Formula & Space group & System & Theory & Remark & Result & measured \\
\hline
NiGa$_{2}$S$_{4}$ & C2/m, No. 12 & ε_[010] = -1.5%, uniaxial & PBE0 & - & maximum spin magnetic moment on a single atom 1.556 μB & - \\
VTe2 & P-6m2 & - & optB88-vdW+U & - & maximum spin magnetic moment on a single atom 1.890 μB & - \\
orthorhombic CuGeO$_{3}$ & - & +1% (001) biaxial strain & optB86b-vdW+U & not the ground state & maximum spin magnetic moment on a single atom 0.762 μB & - \\
CoP$_{2}$O$_{6}$ & P-31m, No. 162 & - & r²SCAN+rVV10 & not the ground state & maximum spin magnetic moment on a single atom 2.691 μB & - \\
CuSiO3 & Pmma & +1% biaxial strain in the (001) plane & LDA & not the ground state & maximum spin magnetic moment on a single atom 0.641 μB & - \\
Cs$_{2}$KMoF$_{6}$ & Fm-3m, No. 225 & - & PBEsol+SOC & - & maximum spin magnetic moment on a single atom 2.505 μB; largest magnitude of the atomic orbital moment μ$_{L}$ 0.076 μB & - \\
MnPtF$_{6}$ & R-3, No. 148 & - & LDA+U & - & maximum spin magnetic moment on a single atom 4.588 μB & - \\
Li$_{4}$IrO$_{4}$ & C2/m, No. 12 & - & PBEsol & not the ground state & maximum spin magnetic moment on a single atom 1.302 μB & - \\
RuLaBa$_{2}$O$_{6}$ & R-3, rhombohedral & -0.75% biaxial strain in the (0001) plane & r²SCAN+rVV10 & not the ground state & maximum spin magnetic moment on a single atom 2.086 μB & unstrained RuLaBa2O6 (P-1): ordered moment 1.96 μB (powder, for Ru, neutron diffraction) \\
CuGa$_{5}$O$_{8}$ & F-43m, No. 216 & - & HSE06 & - & maximum spin magnetic moment on a single atom 0.000 μB & - \\
Sr$_{3}$Mg$_{2}$CoO$_{6}$ & C2, No. 5 & - & PBE0 & - & maximum spin magnetic moment on a single atom 2.615 μB & - \\
NaIrF$_{6}$ & R-3m, No. 166 & - & mTASK & - & maximum spin magnetic moment on a single atom 1.419 μB & - \\
MgBeCu$_{2}$F$_{8}$ & P-1, No. 2 & - & BEEF-vdW & - & maximum spin magnetic moment on a single atom 0.741 μB & - \\
Rb$_{2}$CrF$_{5}$ & P4/mmm, No. 123 & - & PBEsol+U & - & maximum spin magnetic moment on a single atom 2.922 μB & - \\
Ni$_{2}$GeO$_{4}$ & Fd-3m, No. 227 & -1% (001) biaxial strain & mTASK & - & maximum spin magnetic moment on a single atom 1.720 μB & unstrained Ni2GeO4 (cubic, Fd-3m): ordered moment 2.2 μB (for Ni, 4.2 K) \\
CuCrO$_{2}$ & Cmcm, No. 63 & under uniaxial strain of +3% in the [100] direction, other dimensions fixed & B3PW91 & - & maximum spin magnetic moment on a single atom 2.841 μB & CuCrO2 (R-3m): ordered moment 2.8 μB (for Cr, give or take 0.2, the largest moment of an elliptical helix, at 5 K, by neutron diffraction, on a single crystal) \\